Relaxed structures from a DFT study of Br on F's site in AlF3 (R-3c)

They can include metastable forms and reference structures, such as a clean host or a free molecule. Learned potentials proposed many of the starting structures, and made any amorphous part.

A periodic cell (Al16BrF47), relaxed in r2SCAN with forces of up to 0.27 eV/Å left:
64
Lattice="-4.884 -8.4593 0 -9.768 0 0 -4.884 -2.8198 -8.323" pbc="T T T"
Al -9.764 -2.836 -8.307
F -13.583 -4.105 -7.546
F -9.331 -9.8 -7.376
F -14.245 -9.887 -7.258
F -11.194 -8.154 -7.322
F -16.075 -8.127 -7.292
F -13.634 -7.398 -7.275
F -8.746 -7.348 -7.292
F -11.659 -5.744 -7.343
F -6.87 -5.648 -7.284
F -8.709 -3.88 -7.285
F -11.191 -3.216 -7.265
F -6.225 -3.196 -7.252
Al -12.199 -4.422 -6.362
Al -9.747 -8.412 -6.262
Al -14.658 -8.468 -6.233
Al -7.292 -4.247 -6.239
F -13.202 -5.553 -5.288
F -15.706 -9.521 -5.194
F -10.772 -9.456 -5.223
F -13.231 -8.816 -5.192
F -15.119 -7.101 -5.163
F -10.24 -7 -5.244
F -8.353 -5.29 -5.222
F -10.825 -4.578 -5.206
F -5.891 -4.647 -5.184
Br -13.342 -2.819 -5.188
F -7.677 -2.823 -5.205
F -8.322 -8.545 -5.108
Al -12.175 -9.859 -4.169
Al -9.775 -5.635 -4.174
Al -14.632 -5.689 -4.142
Al -7.314 -9.677 -4.039
F -6.222 -2.453 -3.159
F -11.756 -8.457 -3.123
F -6.773 -8.356 -3.059
F -13.634 -6.751 -3.108
F -8.75 -6.701 -3.13
F -11.191 -5.979 -3.115
F -6.316 -5.947 -3.088
F -9.362 -4.216 -3.149
F -11.192 -2.427 -3.138
F -8.709 -1.767 -3.126
F -4.444 -4.302 -3.031
F -3.814 -1.537 -2.856
Al -12.188 -7.053 -2.078
Al -9.764 -2.808 -2.1
Al -7.329 -7.007 -2.048
Al -4.855 -2.813 -2.049
F -13.206 -8.124 -1.067
F -10.773 -3.879 -1.061
F -5.906 -3.923 -1.084
F -8.338 -3.179 -1.057
F -10.226 -1.373 -1.12
F -8.339 -8.103 -1.028
F -10.771 -7.406 -1.027
F -5.911 -7.357 -0.993
F -12.611 -5.643 -1.04
F -7.82 -5.64 -1.041
F -3.436 -3.16 -1.016
F -5.343 -1.451 -0.965
Al -7.328 -4.273 -0.035
Al -12.188 -4.232 -0.005
Al -9.74 -0.011 -0.034

A periodic cell (Al16BrF47, charge +2), relaxed in r2SCAN with forces of up to 0.18 eV/Å left:
64
Lattice="-4.884 -8.4593 0 -9.768 0 0 -4.884 -2.8198 -8.323" pbc="T T T"
Al -14.651 -11.247 -8.294
F -13.539 -4.107 -7.527
F -11.059 -8.201 -7.402
F -16.024 -8.128 -7.355
F -11.546 -5.779 -7.382
F -6.917 -5.648 -7.317
F -8.736 -3.872 -7.309
F -14.199 -9.896 -7.245
F -8.694 -7.462 -7.248
F -13.54 -7.42 -7.234
F -11.233 -3.172 -7.196
F -6.189 -3.233 -7.231
F -9.077 -10.117 -6.885
Al -12.141 -4.49 -6.422
Al -14.655 -8.494 -6.274
Al -7.35 -4.256 -6.254
Al -9.777 -8.312 -6.162
F -13.245 -5.48 -5.366
F -15.821 -9.56 -5.272
F -8.425 -5.283 -5.266
F -10.848 -9.372 -5.224
F -15.173 -7.16 -5.195
F -10.289 -6.935 -5.217
F -5.96 -4.721 -5.181
F -7.659 -2.821 -5.201
Br -4.047 -2.808 -5.193
F -13.315 -8.824 -5.139
F -10.93 -4.53 -5.134
F -8.369 -8.603 -5.012
Al -14.668 -5.79 -4.239
Al -12.233 -9.843 -4.15
Al -9.772 -5.608 -4.133
Al -7.257 -9.602 -3.975
F -4.199 -3.968 -3.5
F -8.664 -6.68 -3.163
F -9.312 -4.208 -3.159
F -11.223 -2.464 -3.217
F -6.185 -2.402 -3.176
F -11.812 -8.447 -3.089
F -13.595 -6.635 -3.141
F -11.149 -5.97 -3.057
F -8.729 -1.774 -3.088
F -6.654 -8.315 -3.017
F -6.193 -5.895 -3.013
F -3.76 -1.524 -2.861
Al -12.189 -7.031 -2.058
Al -9.765 -2.858 -2.111
Al -7.29 -6.984 -2.016
Al -4.881 -2.683 -1.994
F -5.877 -3.933 -1.203
F -10.81 -3.902 -1.118
F -10.284 -1.439 -1.14
F -13.26 -8.076 -1.027
F -8.338 -8.096 -1.05
F -10.803 -7.382 -0.977
F -12.669 -5.64 -1.038
F -7.813 -5.639 -1.038
F -8.342 -3.186 -1.025
F -3.491 -3.2 -1.044
F -5.881 -7.343 -0.874
F -5.397 -1.386 -0.943
Al -7.285 -4.294 -0.062
Al -9.772 -0.142 -0.093
Al -12.186 -4.245 -0.022

A periodic cell (Al16BrF47, charge +4), relaxed in r2SCAN with forces of up to 0.40 eV/Å left:
64
Lattice="-4.884 -8.4593 0 -9.768 0 0 -4.884 -2.8198 -8.323" pbc="T T T"
F -16.021 -8.158 -7.381
F -11.03 -8.107 -7.403
F -11.567 -5.664 -7.44
F -6.899 -5.636 -7.406
F -13.488 -4.004 -7.359
F -14.18 -9.905 -7.342
F -13.53 -7.369 -7.274
F -8.642 -7.383 -7.309
F -8.812 -3.839 -7.319
F -6.236 -3.235 -7.286
F -9.237 -10.073 -6.871
Al -14.636 -8.481 -6.355
Al -9.679 -8.236 -6.262
Al -12.252 -4.657 -6.25
Al -7.38 -4.311 -6.314
F -12.627 -3.012 -5.369
F -15.693 -9.616 -5.321
F -10.884 -9.468 -5.348
F -8.409 -5.348 -5.312
F -5.971 -4.798 -5.254
F -10.824 -4.585 -5.272
F -13.27 -8.793 -5.244
F -15.188 -7.209 -5.218
F -10.255 -7.03 -5.17
F -13.285 -5.555 -5.247
F -7.649 -2.845 -5.208
F -8.285 -8.703 -5.092
Br -4.675 -2.539 -5.062
Al -12.377 -9.821 -4.175
Al -14.726 -5.864 -4.228
Al -9.718 -5.653 -4.125
Al -16.856 -9.592 -4.001
F -4.353 -3.908 -3.549
F -6.086 -2.358 -3.353
F -11.813 -8.472 -3.152
F -8.612 -6.714 -3.156
F -9.268 -4.222 -3.204
F -11.152 -2.478 -3.218
F -6.527 -8.261 -3.091
F -13.646 -6.676 -3.097
F -11.137 -5.998 -3.088
F -8.759 -1.761 -3.09
F -6.212 -5.793 -3.02
F -3.638 -1.551 -2.927
Al -12.185 -7.057 -2.074
Al -7.172 -6.939 -2.063
Al -9.746 -2.9 -2.114
Al -4.771 -2.691 -1.997
F -5.864 -3.855 -1.252
F -8.098 -8.168 -1.148
F -10.733 -3.988 -1.146
F -8.301 -3.167 -1.066
F -3.392 -3.227 -1.121
F -10.235 -1.488 -1.101
F -13.183 -8.141 -0.991
F -10.755 -7.445 -0.991
F -12.638 -5.685 -1.04
F -7.761 -5.662 -1.02
F -5.304 -1.348 -0.996
F -5.774 -7.306 -0.916
Al -9.496 -8.363 -0.193
Al -12.119 -4.268 -0.08
Al -7.263 -4.256 -0.103
Al -9.757 -0.149 -0.115

A periodic cell (Al16BrF47, charge +1, atomic moments summing to 0.8 μB), relaxed in r2SCAN with forces of up to 0.19 eV/Å left:
64
Lattice="-4.884 -8.4593 0 -9.768 0 0 -4.884 -2.8198 -8.323" pbc="T T T"
Al -9.768 -2.819 -8.306
F -13.561 -4.082 -7.524
F -11.167 -8.19 -7.362
F -11.607 -5.775 -7.367
F -14.238 -9.883 -7.259
F -16.066 -8.125 -7.303
F -13.61 -7.392 -7.259
F -8.742 -7.391 -7.283
F -6.893 -5.651 -7.289
F -8.73 -3.874 -7.289
F -9.264 -9.911 -7.228
F -11.217 -3.194 -7.237
F -6.22 -3.213 -7.249
Al -12.162 -4.47 -6.409
Al -14.659 -8.469 -6.245
Al -9.774 -8.39 -6.248
Al -7.319 -4.25 -6.246
F -13.218 -5.482 -5.3
F -15.746 -9.536 -5.214
F -10.791 -9.446 -5.221
F -13.258 -8.819 -5.18
F -15.129 -7.11 -5.164
F -10.248 -6.991 -5.242
F -8.38 -5.287 -5.234
F -5.909 -4.658 -5.185
F -10.868 -4.562 -5.184
F -7.678 -2.823 -5.204
Br -3.705 -2.82 -5.202
F -8.338 -8.614 -5.095
Al -12.201 -9.855 -4.162
Al -14.66 -5.711 -4.156
Al -9.776 -5.632 -4.161
Al -7.276 -9.628 -3.993
F -4.379 -4.192 -3.176
F -11.214 -2.447 -3.169
F -6.217 -2.436 -3.161
F -11.779 -8.453 -3.118
F -13.631 -6.707 -3.116
F -8.722 -6.706 -3.149
F -11.179 -5.979 -3.1
F -9.353 -4.219 -3.147
F -8.726 -1.771 -3.116
F -6.72 -8.325 -3.033
F -6.29 -5.91 -3.048
F -3.792 -1.555 -2.877
Al -12.194 -7.047 -2.076
Al -9.767 -2.824 -2.1
Al -7.327 -6.989 -2.029
Al -4.876 -2.786 -2.025
F -13.238 -8.11 -1.072
F -5.904 -3.955 -1.133
F -10.791 -3.881 -1.077
F -10.244 -1.387 -1.123
F -8.34 -8.107 -1.039
F -10.788 -7.404 -1.012
F -12.632 -5.642 -1.041
F -7.857 -5.639 -1.041
F -8.34 -3.174 -1.043
F -3.465 -3.172 -1.016
F -5.362 -1.435 -0.96
F -5.912 -7.325 -0.941
Al -7.326 -4.29 -0.052
Al -9.762 -0.035 -0.058
Al -12.193 -4.237 -0.008

A periodic cell (Al16BrF47, charge +3, atomic moments summing to 0.9 μB), relaxed in r2SCAN with forces of up to 0.23 eV/Å left:
64
Lattice="-4.884 -8.4593 0 -9.768 0 0 -4.884 -2.8198 -8.323" pbc="T T T"
F -11.09 -8.21 -7.383
F -16.023 -8.131 -7.351
F -11.51 -5.792 -7.396
F -14.155 -9.878 -7.286
F -6.943 -5.645 -7.333
F -13.543 -3.995 -7.341
F -8.762 -3.873 -7.313
F -8.697 -7.464 -7.249
F -13.538 -7.379 -7.223
F -11.21 -3.165 -7.208
F -6.222 -3.231 -7.243
F -9.214 -10.122 -6.876
Al -12.023 -4.509 -6.427
Al -14.63 -8.492 -6.304
Al -7.382 -4.261 -6.271
Al -9.792 -8.286 -6.175
F -15.756 -9.595 -5.287
F -13.216 -5.338 -5.328
F -8.412 -5.28 -5.25
F -10.831 -9.347 -5.176
F -13.292 -8.82 -5.159
F -15.145 -7.17 -5.198
F -10.261 -6.928 -5.205
F -5.943 -4.749 -5.232
F -7.637 -2.82 -5.198
Br -4.313 -2.826 -5.203
F -8.34 -8.761 -5.065
F -10.874 -4.502 -5.115
Al -14.678 -5.811 -4.229
Al -12.265 -9.836 -4.13
Al -9.746 -5.606 -4.101
Al -7.138 -9.589 -3.976
F -4.331 -3.975 -3.519
F -8.653 -6.719 -3.181
F -11.201 -2.471 -3.199
F -6.222 -2.404 -3.154
F -11.83 -8.45 -3.07
F -13.589 -6.631 -3.146
F -11.138 -5.966 -3.051
F -9.27 -4.219 -3.118
F -8.756 -1.763 -3.082
F -3.777 -1.645 -3.067
F -6.625 -8.307 -3.005
F -6.214 -5.886 -3.027
Al -9.744 -2.866 -2.079
Al -12.186 -7.026 -2.049
Al -7.297 -6.97 -2.018
Al -4.915 -2.719 -1.98
F -5.886 -3.967 -1.193
F -8.318 -8.132 -1.086
F -10.8 -3.908 -1.109
F -3.487 -3.196 -1.084
F -10.251 -1.444 -1.094
F -13.257 -8.073 -0.99
F -10.794 -7.371 -0.98
F -12.68 -5.637 -1.039
F -7.854 -5.639 -1.04
F -8.322 -3.146 -0.987
F -5.367 -1.373 -0.985
F -5.893 -7.31 -0.878
Al -7.297 -4.307 -0.061
Al -9.8 -0.099 -0.096
Al -9.746 -8.412 0.001
Al -12.184 -4.249 -0.029

A periodic cell (Al16BrF47, charge +5, atomic moments summing to 0.9 μB), relaxed in r2SCAN with forces of up to 0.29 eV/Å left:
64
Lattice="-4.884 -8.4593 0 -9.768 0 0 -4.884 -2.8198 -8.323" pbc="T T T"
F -14.084 -9.833 -7.426
F -16.068 -8.108 -7.358
F -8.691 -7.22 -7.388
F -11.679 -5.609 -7.414
F -6.912 -5.506 -7.428
F -9.276 -9.86 -7.264
F -11.135 -8.1 -7.261
F -13.611 -7.306 -7.319
F -8.876 -3.77 -7.288
F -13.473 -3.846 -7.193
F -6.114 -3.091 -6.945
Al -14.605 -8.458 -6.409
Al -9.599 -8.29 -6.389
Al -7.508 -4.28 -6.336
Al -12.193 -4.537 -6.161
F -15.501 -9.682 -5.405
F -8.236 -8.888 -5.308
F -13.169 -8.77 -5.295
F -15.154 -7.186 -5.25
F -5.778 -4.704 -5.313
F -10.681 -4.618 -5.326
F -10.698 -9.587 -5.199
F -10.083 -7.1 -5.179
F -13.2 -5.521 -5.161
F -8.265 -5.345 -5.213
F -12.465 -2.94 -5.21
F -7.634 -2.843 -5.113
Br -5.112 -2.875 -4.936
Al -16.821 -9.786 -4.29
Al -14.595 -5.991 -4.154
Al -12.446 -9.748 -4.063
Al -9.697 -5.657 -4.12
F -4.12 -1.848 -3.462
F -4.508 -4.109 -3.442
F -6.773 -8.389 -3.276
F -11.176 -5.958 -3.167
F -9.349 -4.15 -3.219
F -11.708 -8.453 -3.146
F -8.677 -6.699 -3.088
F -6.229 -5.906 -3.134
F -11.267 -2.406 -3.076
F -8.914 -1.616 -3.083
F -13.614 -6.846 -3.048
F -6.398 -2.44 -3.029
Al -12.099 -7.017 -2.068
Al -7.19 -7.038 -2.129
Al -9.767 -2.827 -2.058
Al -4.957 -2.756 -1.872
F -8.074 -8.3 -1.191
F -3.4 -3.097 -1.22
F -5.763 -7.419 -1.057
F -12.631 -5.609 -1.101
F -5.819 -3.998 -1.077
F -10.717 -3.93 -1.086
F -8.246 -3.191 -1.141
F -12.992 -8.158 -0.987
F -10.651 -7.322 -1.048
F -7.686 -5.74 -1.007
F -5.322 -1.299 -0.993
F -10.12 -1.444 -0.895
Al -9.48 -8.304 -0.234
Al -14.459 -8.438 -0.081
Al -7.307 -4.284 -0.055
Al -12.138 -4.199 -0.103

A periodic cell (Al16BrF47, charge +3, atomic moments summing to 0.9 μB), relaxed in r2SCAN with forces of up to 0.15 eV/Å left:
64
Lattice="-4.884 -8.4593 0 -9.768 0 0 -4.884 -2.8198 -8.323" pbc="T T T"
F -11.606 -5.781 -7.393
F -14.195 -9.872 -7.339
F -11.255 -8.197 -7.31
F -16.074 -8.115 -7.299
F -8.779 -7.368 -7.308
F -6.948 -5.63 -7.316
F -8.777 -3.89 -7.271
F -6.256 -3.177 -7.255
F -9.35 -9.871 -7.189
F -13.649 -7.312 -7.245
F -11.217 -3.242 -7.239
F -13.6 -3.786 -6.943
Al -14.622 -8.48 -6.312
Al -9.82 -8.32 -6.261
Al -11.949 -4.546 -6.318
Al -7.356 -4.257 -6.247
F -15.643 -9.643 -5.309
F -5.86 -4.718 -5.261
F -13.224 -8.818 -5.227
F -8.249 -8.768 -5.182
F -10.221 -6.929 -5.248
F -13.137 -5.359 -5.215
F -8.344 -5.277 -5.166
F -7.629 -2.819 -5.198
Br -4.101 -2.821 -5.188
F -10.75 -9.375 -5.129
F -15.108 -7.174 -5.149
F -10.772 -4.462 -5.079
Al -12.241 -9.844 -4.144
Al -16.826 -9.564 -4.077
Al -14.699 -5.787 -4.138
Al -9.739 -5.624 -4.083
F -3.851 -1.86 -3.439
F -8.758 -6.797 -3.164
F -4.459 -4.232 -3.203
F -11.219 -2.413 -3.159
F -11.841 -8.479 -3.06
F -13.668 -6.732 -3.072
F -11.187 -5.993 -3.091
F -6.373 -5.909 -3.095
F -9.315 -4.236 -3.05
F -6.264 -2.477 -3.137
F -8.783 -1.757 -3.124
F -6.711 -8.33 -2.999
Al -12.204 -7.053 -2.042
Al -7.394 -6.961 -2.036
Al -4.996 -2.933 -1.975
Al -9.742 -2.815 -2.048
F -8.32 -8.18 -1.086
F -5.954 -4.085 -1.103
F -10.791 -3.842 -1.052
F -3.48 -3.174 -1.119
F -5.296 -1.456 -1.058
F -10.794 -7.43 -1.004
F -5.959 -7.194 -0.968
F -12.643 -5.638 -1.034
F -7.981 -5.641 -1.041
F -8.316 -3.103 -0.988
F -10.179 -1.362 -1.022
F -13.25 -8.104 -0.941
Al -5.002 -8.344 -0.096
Al -7.393 -4.325 -0.042
Al -12.204 -4.228 -0.019
Al -4.864 -0.014 -0.017

A periodic cell (Al38BrF113), relaxed in r2SCAN with forces of up to 0.23 eV/Å left:
152
Lattice="0 0 -12.4844 7.326 9.8692 4.1615 12.21 -1.4099 -4.1615" pbc="T T T"
F 12.611 0.072 -15.699
Al 12.222 1.464 -14.573
F 6.303 0.346 -13.522
F 11.199 0.406 -13.545
F 8.745 1.054 -13.518
F 11.741 2.875 -13.548
F 13.647 1.329 -13.419
Al 4.876 -0.016 -12.486
Al 9.79 0.005 -12.495
Al 12.215 4.237 -12.484
F 10.86 -1.037 -11.475
F 10.209 1.402 -11.452
F 8.338 3.13 -11.465
F 12.666 5.643 -11.456
F 8.377 -0.358 -11.436
F 5.251 1.389 -11.416
F 13.239 3.184 -11.427
F 5.892 3.869 -11.442
F 10.788 3.886 -11.435
F 15.665 3.97 -11.402
F 15.701 7.413 -11.448
F 18.185 8.089 -11.411
Al 4.865 2.827 -10.396
Al 9.77 2.791 -10.424
Al 12.221 7.034 -10.41
Al 17.116 7.038 -10.398
Al 14.66 2.907 -10.343
Br 1.341 -0.005 -9.362
F 6.898 0.006 -9.369
F 8.751 1.727 -9.382
F 6.297 2.473 -9.36
F 11.191 2.471 -9.362
F 4.45 4.245 -9.356
F 9.307 4.179 -9.393
F 11.201 5.912 -9.431
F 6.308 5.981 -9.365
F 16.071 6 -9.36
F 8.76 6.662 -9.384
F 11.791 8.44 -9.373
F 16.727 8.458 -9.364
F 11.741 -0.012 -9.291
F 3.827 1.806 -9.328
F 13.643 1.798 -9.344
F 14.194 4.282 -9.332
F 13.638 6.729 -9.343
Al 9.772 5.554 -8.382
Al 7.325 1.41 -8.327
Al 12.208 1.418 -8.312
Al 4.879 5.652 -8.318
Al 14.651 5.668 -8.294
Al 2.445 1.622 -8.182
F 8.386 8.58 -7.546
F 10.311 6.918 -7.362
F 8.338 0.344 -7.289
F 3.448 0.434 -7.255
F 13.233 0.35 -7.289
F 5.903 1.071 -7.276
F 10.783 1.089 -7.254
F 7.749 2.818 -7.294
F 12.649 2.82 -7.274
F 10.782 4.496 -7.324
F 5.888 4.567 -7.291
F 15.661 4.578 -7.275
F 8.346 5.275 -7.303
F 13.21 5.322 -7.266
F 5.324 7.057 -7.288
F 15.087 7.059 -7.262
F 13.244 8.805 -7.296
F 10.778 9.436 -7.306
F 2.988 2.954 -7.202
F 1.058 1.293 -7.017
Al 9.772 8.249 -6.38
Al 0.018 0.022 -6.203
Al 4.875 0.02 -6.237
Al 9.764 0.006 -6.242
Al 7.32 4.222 -6.248
Al 12.205 4.224 -6.245
Al 14.657 8.468 -6.233
F 8.763 7.134 -5.305
F 11.181 -0.361 -5.205
F 6.302 -0.346 -5.201
F 4.461 1.433 -5.188
F 9.337 1.409 -5.195
F 14.24 1.417 -5.202
F 6.308 3.141 -5.215
F 11.196 3.159 -5.204
F 8.751 3.884 -5.204
F 13.645 3.9 -5.21
F 6.855 5.585 -5.179
F 11.775 5.63 -5.204
F 16.667 5.647 -5.203
F 13.62 7.405 -5.205
F 18.507 7.415 -5.195
F 6.315 8.052 -5.183
F 11.153 8.069 -5.233
F 16.071 8.124 -5.184
F 3.874 3.962 -5.131
Al 9.763 2.824 -4.161
Al 14.652 2.835 -4.168
Al 7.34 6.996 -4.152
Al 12.192 7.047 -4.164
Al 17.091 7.052 -4.155
Al 4.891 2.838 -4.149
F 2.874 -0.001 -3.117
F 7.743 0.002 -3.12
F 5.894 1.746 -3.122
F 10.776 1.77 -3.124
F 3.465 2.484 -3.11
F 8.335 2.48 -3.115
F 13.216 2.521 -3.135
F 5.324 4.224 -3.092
F 10.191 4.231 -3.117
F 15.076 4.246 -3.129
F 8.332 5.942 -3.102
F 13.218 6 -3.12
F 5.895 6.69 -3.114
F 10.767 6.706 -3.12
F 15.663 6.716 -3.114
F 12.581 8.485 -3.145
F 17.508 8.462 -3.116
F 7.727 8.392 -3.028
Al 2.448 1.419 -2.087
Al 7.322 1.41 -2.081
Al 4.886 5.643 -2.071
Al 9.772 5.632 -2.067
Al 14.65 5.646 -2.081
F 1.426 0.349 -1.073
F 3.862 1.057 -1.029
F 6.897 2.815 -1.042
F 3.877 4.575 -1.036
F 8.765 4.559 -1.027
F 13.643 4.571 -1.048
F 6.313 5.298 -1.024
F 11.204 5.325 -1.023
F 16.082 5.309 -1.038
F 9.35 7.048 -1.036
F 14.233 7.051 -1.033
F 11.189 8.815 -1.046
F 16.073 8.808 -1.047
F 8.753 9.525 -1.002
Al 7.324 4.218 0
Al 9.775 8.452 0.01
Al 14.656 8.463 0
F 3.439 3.175 1.047
F 7.742 5.618 1.045
F 5.898 7.374 1.016
F 10.8 7.388 1.03
F 8.351 8.099 1.049
F 13.239 8.115 1.051
Al 7.321 7.037 2.072
F 6.86 8.472 3.051
Al 7.342 9.848 4.124

A periodic cell (Al38BrF113, charge +2), relaxed in r2SCAN with forces of up to 0.12 eV/Å left:
152
Lattice="0 0 -12.4844 7.326 9.8692 4.1615 12.21 -1.4099 -4.1615" pbc="T T T"
F 12.922 -0.257 -15.202
Al 12.203 1.58 -14.474
F 6.282 0.333 -13.543
F 11.167 0.48 -13.543
F 8.722 1.04 -13.508
F 11.734 2.947 -13.516
F 13.617 1.272 -13.341
Al 4.876 -0.015 -12.485
Al 9.753 0.014 -12.486
Al 12.235 4.301 -12.436
F 10.916 -1.016 -11.499
F 8.372 3.103 -11.512
F 15.71 7.417 -11.469
F 3.403 -0.39 -11.393
F 8.379 -0.372 -11.429
F 5.255 1.371 -11.412
F 10.236 1.387 -11.442
F 13.27 3.199 -11.434
F 5.922 3.854 -11.435
F 10.816 3.893 -11.401
F 15.69 3.989 -11.384
F 12.715 5.677 -11.429
F 18.247 8.053 -11.403
Al 4.875 2.815 -10.412
Al 9.772 2.781 -10.427
Al 17.084 7.009 -10.427
Al 12.223 7.06 -10.393
Al 12.212 -1.253 -10.298
Al 14.674 2.952 -10.315
F 11.197 5.892 -9.465
Br 0.879 -0.004 -9.371
F 6.885 -0.019 -9.366
F 8.74 1.701 -9.414
F 3.725 1.75 -9.396
F 9.273 4.157 -9.407
F 6.298 5.925 -9.428
F 16.05 6.002 -9.384
F 8.752 6.64 -9.38
F 16.794 8.448 -9.37
F 11.726 0.058 -9.269
F 13.641 1.818 -9.348
F 6.262 2.437 -9.346
F 11.179 2.495 -9.322
F 4.418 4.202 -9.349
F 14.173 4.309 -9.312
F 13.621 6.76 -9.303
F 11.737 8.438 -9.335
Al 9.787 5.51 -8.412
Al 7.33 1.374 -8.341
Al 12.222 1.479 -8.268
Al 4.887 5.629 -8.34
Al 14.649 5.69 -8.279
Al 2.502 1.701 -8.122
F 8.425 8.556 -7.531
F 10.38 6.876 -7.399
F 8.365 0.322 -7.301
F 3.401 0.393 -7.334
F 13.245 0.359 -7.291
F 5.891 1.064 -7.286
F 7.787 2.777 -7.327
F 5.918 4.544 -7.335
F 10.804 4.476 -7.343
F 15.723 4.608 -7.312
F 8.382 5.254 -7.29
F 5.35 7.053 -7.324
F 15.107 7.069 -7.254
F 13.219 8.795 -7.29
F 10.822 1.094 -7.197
F 12.701 2.846 -7.244
F 3.058 2.993 -7.166
F 13.239 5.335 -7.22
F 1.098 1.31 -7.039
Al 9.83 8.173 -6.445
Al 7.338 4.147 -6.299
Al 4.876 0.021 -6.243
Al 9.781 -0.007 -6.236
Al 12.209 4.245 -6.227
Al 14.648 8.458 -6.229
F 8.743 7.188 -5.385
F 6.302 3.101 -5.264
F 18.541 7.408 -5.305
F 6.295 -0.341 -5.206
F 4.421 1.444 -5.229
F 9.365 1.384 -5.177
F 14.236 1.423 -5.212
F 11.198 3.17 -5.201
F 8.744 3.854 -5.202
F 13.619 3.908 -5.152
F 6.856 5.509 -5.222
F 11.738 5.662 -5.215
F 16.693 5.661 -5.237
F 13.587 7.406 -5.221
F 6.289 7.963 -5.206
F 11.059 8.12 -5.178
F 16.081 8.127 -5.177
F 11.218 -0.369 -5.111
F 3.874 3.993 -5.104
Al 7.327 6.875 -4.261
Al 4.9 2.843 -4.165
Al 9.781 2.808 -4.164
Al 14.681 2.836 -4.182
Al 12.195 7.049 -4.153
Al 17.113 7.048 -4.176
F 8.03 8.716 -3.512
F 5.911 1.747 -3.161
F 10.882 1.716 -3.165
F 12.572 8.492 -3.154
F 2.839 -0.001 -3.121
F 7.762 -0.004 -3.131
F 13.271 2.394 -3.107
F 3.492 2.485 -3.1
F 8.389 2.452 -3.092
F 10.21 4.219 -3.113
F 15.072 4.222 -3.116
F 5.373 4.253 -3.127
F 8.391 6.043 -3.149
F 13.238 6.001 -3.138
F 6.009 6.748 -3.083
F 10.79 6.703 -3.102
F 15.701 6.699 -3.118
F 17.579 8.452 -3.122
Al 2.458 1.428 -2.093
Al 7.314 1.393 -2.099
Al 4.917 5.65 -2.084
Al 9.799 5.629 -2.058
Al 14.663 5.647 -2.087
F 6.882 2.8 -1.069
F 3.874 4.589 -1.074
F 8.755 4.552 -1.087
F 11.164 8.832 -1.072
F 16.094 8.79 -1.056
F 8.734 9.495 -1.063
F 1.409 0.378 -1.015
F 3.837 1.045 -1.008
F 13.637 4.585 -1.048
F 6.323 5.287 -1.029
F 16.088 5.291 -1.046
F 11.204 5.36 -0.984
F 9.335 7.051 -1.049
F 14.24 7.056 -1.044
Al 7.336 4.183 -0.028
Al 9.78 8.443 0.007
Al 14.651 8.469 -0.013
F 5.944 7.353 0.942
F 3.477 3.165 1.008
F 7.799 5.576 1.006
F 10.816 7.395 1.018
F 8.361 8.085 1.045
F 13.245 8.135 1.067
Al 7.337 6.957 2.015
F 6.839 8.379 3.017
Al 7.325 9.694 4.037
